Computed values

| Crystal | Space group | System | Method | Remark | Result | experimental value |
|---|---|---|---|---|---|---|
| La10OSe14 | No. 142 | structure from r2SCAN with the rVV10 vdW correction | r2SCAN0 | - | calculated energy gap 3.2 eV | - |
| CdTe (cadmium telluride) | - | - | PBE | - | lattice parameter a 6.617 Å | a = 6.481 Å |
| alpha-cadmium sulfate | No. 31 | - | HSEsol | - | enthalpy of formation -1.5 eV per atom | formation enthalpy -933.2 kJ/mol (powder, standard thermochemical table) |
| spinel CdCr2Se4 | Fd-3m | - | HSE06+D3 | D3 may have made this false; of the electrons alone, at long wavelengths | n 2.95; birefringence Δn 0.000 | refractive index 3.02 (spinel, 298 K) |